cubic perovskite cesium magnesium chloride by DFT (r2SCAN) -> theoretical band gap 4.95 eV; vs observed: CsMgCl3 (P63/mmc): band gap = 8.5 eV
Ni₂Pd₇ [Fmmm] by MACE-MPA-0 (machine-learned potential) -> Hill shear modulus 57.98 GPa, VRH-averaged elastic modulus E 155.1 GPa, maximum zone-centre phonon frequency ω_max of the modelled cell 202.7 cm-1, Poisson's ratio (Hill) 0.337, longitudinal sound speed in the polycrystalline material 4.642 km/s, transverse sound velocity vt of the polycrystalline aggregate 2.300 km/s
Al₃BP₄ [P4̄m2] by DFT (r2SCAN) -> calculated density 2.457 g/cm^3, average nearest-neighbor distance 2.254 Å, unit cell dimension a 3.676 Å, c 10.78 Å, average distance from the Al site to its 4 nearest neighbors 2.335 Å
gamma-NOTa, under biaxial strain of +2.4% in the (100) plane by mTASK -> theoretical band gap 2.79 eV; vs observed: unstrained NOTa (C2/m): band gap = 2.03 eV (powder, optical)
NaPt₂Te₃ [R3̄m] by DFT (r2SCAN) (remark: without LO-TO splitting) -> highest optical phonon frequency at Γ 184 cm-1
BrI₃MgV [C2/m] by HLE17 -> largest single-site spin moment (m_max) 2.845 Bohr magnetons
Ag₂SiTe₄Zn [I4̄2m] by SevenNet-l3i5 (machine-learned potential) -> cell volume per atom 30.8 Å³/atom
K₆OZn₃ [C2/m], at the lattice parameters of K₆Hg₃O by DFT (r2SCAN) -> electronic density of states near the Fermi level (within about 0.2 eV) 0.426 states/eV per atom